Calculated properties

[r2SCAN] IrMnTi₄ (P4/mmm, no. 123), ruthenium substituting for iridium, 1 out of 4: cell length a = 3.055 angstrom, c lattice constant = 9.622 angstrom, average of the 8 shortest interatomic distances from the doping site = 2.655 angstrom, change in average atomic volume = -0.028 %
[r²SCAN+rVV10] PbBi2Po4 (R-3m), sheet, 2 layers: valence band maximum below the vacuum level = 4.8 eV
[HSE06] Pt₄RhV₅(110) (P4/mmm, no. 123), t_film = 7.6 Å: DOS within ~0.2 eV of EF = 0.846 states/eV per atom
[LDA] MoTaSiC₃ (P3m1, no. 156), germanium substituting for carbon (next to 3 Mo and 1 Ta), 1 out of 12 (remark: doubtful: it includes the strain energy of another functional's geometry): energy of substitution = 0.5 eV
[HSE06] Fe₆UGe₆ (P6/mmm, no. 191), silicon substituting for germanium (site 3 of 3), 16.7% Si substitution: DOS within ~0.4 eV of EF = 0.296 states/eV per atom, spin polarization around the Fermi energy = -8.44 %, total magnetization of the cell = 17.7 μB, largest local magnetic moment (spin contribution) = 2.922 μB
[WC] Rh₅Ru₇ (P6̄m2, no. 187), gold substituting for rhodium (next to 9 Rh and 3 Ru), 6.67% Au substitution: DOS within ~0.4 eV of EF = 1.062 states/eV per atom
[PBEsol] KGaSe2 (C2/c), (001) surface, 21.4 Å film: valence band maximum below the vacuum level = 5.3 eV
[PBEsol] InGa2Al2N5 (Imm2), neutral In-on-Ga antisite, 30-atom cell, from the pure elements: E_form = 1.5 eV
[PBEsol] PtSmSi(100) (I4₁md, no. 109), t_film = 4.2 Å: mean distance to the closest neighbouring atom = 2.531 angstrom, distance between the top and bottom atomic planes of the slab = 2.678 angstrom, smallest interatomic separation = 2.313 angstrom
[PBEsol] SnIn₂Zr₅ (I4/mcm, no. 140), lead substituting for indium, 1 out of 8: energy of substitution = -0.1 eV
[HSE06+D3(BJ)] GaS (C2/m, no. 12), isolated sheet, 1L nanosheet: calculated bandgap energy = 3.3 eV [measured: GaS (beta-GaS, hexagonal layered, P63/mmc): band gap = 2.44 eV (few layers, 10.3 nm, spectroscopic imaging ellipsometry)]
[LAK] Cr₄TaTi (F4̄3m, no. 216), neutral missing chromium atom, 24 atoms per supercell, pure elements as reference (remark: doubtful: it includes the strain energy of another functional's geometry): E_form = 2.7 eV
[r2SCAN] Ga₂Sc₅Te (Fmmm, no. 69), neutral missing scandium atom (12-fold site), 32-atom supercell: DOS within ~0.4 eV of EF = 1.054 states/eV per atom
[vdW-DF3-opt1] Hf₄S₄Se₃Te (P3m1, no. 156), arsenic substituting for sulfur (site 1 of 4), 1 out of 12 (remark: doubtful: it includes the strain energy of another functional's geometry): energy of substitution = 2.4 eV
[PBEsol] Al₆TaTi₅ (Cmmm, no. 65), neutral missing titanium atom (next to 8 Al, 1 Ta and 3 Ti), 36 atoms per supercell, pure elements as reference: E_form = 2.2 eV
[AM05] Ga₂Pt₂CaBa (P3̄m1, no. 164), hafnium substituting for calcium, 1 out of 4 (remark: doubtful: it includes the strain energy of another functional's geometry): energy of substitution = -0.4 eV
[MS0] MAX-phase GaTi₂N, ruthenium substituting for gallium, 1 out of 8: DOS within ~0.4 eV of EF = 0.401 states/eV per atom
[r2SCAN] VBaF₆ (R3̄m, no. 166): cell length a = 7.401 angstrom, c lattice constant = 7.109 angstrom
[optPBE-vdW] WNb₂TaS₈ (Imm2, no. 44) (remark: doubtful: it includes the strain energy of another functional's geometry): ΔEf = -1.1 eV/atom
[HSE06] ZrSr₂O₄(010) (Pbam, no. 55), t_film = 10.2 Å: calculated bandgap energy = 4.2 eV
[PBEsol] Zn₃Sr₂(110) (Cmce, no. 64), t_film = 9.9 Å: DOS within ~0.2 eV of EF = 0.685 states/eV per atom
[SOGGA] Ni₅Pd₇(100) (C2/m, no. 12), t_film = 16.3 Å: magnetization M = 0.5 Bohr magnetons per atom
[HSE06] BaHBr₂ (P2/m, no. 10), europium substituting for barium (10-fold site), 1 out of 8: energy of substitution = 0.6 eV
[r²SCAN+rVV10] AlGa₃Sc₂N₆ (Cmmm, no. 65) (remark: doubtful: it includes the strain energy of another functional's geometry): ΔEf = -1.1 eV/atom
[GAM] CuFeNb₃ (Fmmm, no. 69): DOS within ~0.4 eV of EF = 1.132 states/eV per atom
[HSE06] NbTaAsP (P1, no. 1), tin substituting for phosphorus (next to 2 Nb and 4 Ta), 1 out of 12: calculated highest occupied to lowest unoccupied eigenvalue gap = 0.000 eV
[LDA] FeRuMgP₂ (I4̄m2, no. 119), neutral missing ruthenium atom, 25 atoms per supercell, pure elements as reference (remark: doubtful: it includes the strain energy of another functional's geometry): E_form = 1.5 eV
[r2SCAN] SrBa₂Ge₆ (Immm, no. 71): cell length a = 4.768 angstrom, b-axis length = 7.060 angstrom, c lattice constant = 16.37 angstrom, ρ_calc = 4.810 g/cm³, mean distance to the closest neighbouring atom = 2.734 angstrom, smallest interatomic separation = 2.422 angstrom
[r2SCAN] pyrite-type PtP₂, tellurium substituting for phosphorus, 1 out of 32: cell length a = 5.756 angstrom, average of the 4 shortest interatomic distances from the doping site = 2.519 angstrom, change in average atomic volume = 1.738 %
[v2-sregTM] Bi2AsTe (R-3m), (10-10) surface, 3.9 Å film (remark: doubtful): DOS within ~0.2 eV of EF = 0.466 states/eV per atom
[EAM (force field)] Ag₈Pt (I4/mmm, no. 139): Hill shear modulus = 34.71 GPa, E_Hill = 93.70 GPa, elastic stiffness coefficient c11 = 156.2 GPa, elastic stiffness coefficient c12 = 57.65 GPa, elastic stiffness coefficient c13 = 93.62 GPa, elastic stiffness coefficient c33 = 135.6 GPa
[PBEsol] Pt₃Si (I4/mcm, no. 140): mean atomic volume = 14 Å³/atom